With HSE06 hybrid DFT, we obtain for NiAuBi3 (P21/m) (+4.5% shear strain between [010] and [001]) a theoretical energy band gap of 0.0 eV.
Calculations on gallium aluminum telluride (Ga2AlTe3) (C2/m, #12) with r2SCAN0 yield a theoretical energy band gap of 2.7 eV.
With LAK, we obtain for Mo6BGe2 (P-31m, #162) a theoretical energy band gap of 0.0 eV.
With AM05, we obtain for intermetallic La2NiZn (Amm2, #38) ((001) plane strained biaxially by +1.5%) a theoretical energy band gap of 0.0 eV.
With DFT-LDA, we obtain for cesium silver chloride (CsAgCl2) (R-3m, #166) a theoretical energy band gap of 3.5 eV. As measured, CsAgCl2 (Cmcm) has a band gap of 4.17 eV (powder, UV-vis absorption).
With HSE06 hybrid DFT, we obtain for manganese ruthenium arsenide (MnRu2As) (Fm-3m, #225) a theoretical energy band gap of 0.0 eV.
Calculations on RbC2N2Br (C2/m, #12) ((001) plane strained biaxially by -2.25%) with EV93 yield a theoretical energy band gap of 5.5 eV.
Calculations on lanthanum copper tin sulfide (LaCuSnS3) (P21/m, #11) ((001) plane strained biaxially by +2%) with r2SCAN meta-GGA (remark: doubtful: it relaxed to a cell whose proportions differ from the given one's by over 8%) yield a theoretical energy band gap of 1.7 eV.
Calculations on MgHN (Ama2, #40) with vdW-DF3-opt1 yield a theoretical energy band gap of 2.6 eV.
With r2SCAN+rVV10, we obtain for kesterite SnZnAg2S4 (at a pressure of 2 GPa) a theoretical energy band gap of 1.0 eV.
Calculations on intermetallic TaW3Ru2 (Cmm2, #35) with SOGGA yield a theoretical energy band gap of 0.0 eV.
Calculations on CoAg2SiO4 (I-42m, #121) with DFT (PBEsol) yield a theoretical energy band gap of 0.0 eV.
Calculations on SiCl2 (Pnma, #62) with GW (G0W0@HSE06) yield a theoretical energy band gap of 4.2 eV.
Calculations on tin selenide (SnSe) (P63mc, #186) with DFT-LDA (remark: doubtful: the gap is so narrow that the bands may be crossed or inverted) yield a theoretical energy band gap of 0.0 eV. Experiment gives SnSe (orthorhombic alpha-SnSe, Pnma) a band gap of 0.96 eV (single crystal, 300 K).
With TPSS, we obtain for calcium copper zinc boride (CaCu2Zn2B) (P4/mmm, #123) a theoretical energy band gap of 0.0 eV.
With r2SCAN+D4, we obtain for BaBiO2I (I4mm) a theoretical energy band gap of 2.4 eV.
Calculations on potassium yttrium iron oxide (KY2FeO6) (R-3, #148) with PBEsol+DMFT yield a theoretical energy band gap of 2.0 eV.
With MS0, we obtain for Sb6WO12 (R-3, #148) a theoretical energy band gap of 2.7 eV.
Calculations on ZrMo3Ge2 (I4mm) with r2SCAN meta-GGA yield a theoretical energy band gap of 0.0 eV.
Calculations on ordered Cd0.5Hg0.5Se0.5Te0.5 (Pm, #6) with HSE06 hybrid DFT yield a theoretical energy band gap of 0.5 eV.
With optPBE-vdW, we obtain for BaZn2GaSn (I4mm) a theoretical energy band gap of 0.0 eV.
Calculations on NaRbTeCl6 (P312, #149) (at the lattice parameters of RbNaTeBr6) with rSCAN yield a theoretical energy band gap of 3.4 eV.
Calculations on HfZrSe3Te (P3m1) with r2SCAN+rVV10 yield a theoretical energy band gap of 0.0 eV.
Calculations on In4BiSb2Se (I-42m) (+2% biaxial strain in the (100) plane) with BEEF-vdW yield a theoretical energy band gap of 0.0 eV.
With HSE06 hybrid DFT, we obtain for Cs2TiF6 (Fm-3m) a theoretical energy band gap of 7.4 eV.
Calculations on intermetallic MgPt2 (P-62m, #189) with DFT (PBEsol) yield a theoretical energy band gap of 0.0 eV.
With r2SCAN meta-GGA, we obtain for Hg7S5Se2 (R3m, #160) a theoretical energy band gap of 0.0 eV.
With r2SCAN meta-GGA, we obtain for PbSiO3 (Pm-3m, #221) a theoretical energy band gap of 2.2 eV.
With M08-HX, we obtain for ordered In0.25Ga0.5Al0.25As (Pmm2, #25) a theoretical energy band gap of 3.8 eV.
With HSE12, we obtain for intermetallic La6InAgZn4 (I4/mmm, #139) (-1.2% axial strain in the [001] direction) a theoretical energy band gap of 0.0 eV.
Calculations on Li2Po (Fm-3m, #225) with DFT (PBEsol) yield a theoretical energy band gap of 1.9 eV.
Calculations on titanium niobium oxide (TiNbO4) (I-4m2, #119) (+2% axial strain in the [001] direction) with HSE06 hybrid DFT yield a theoretical energy band gap of 0.0 eV.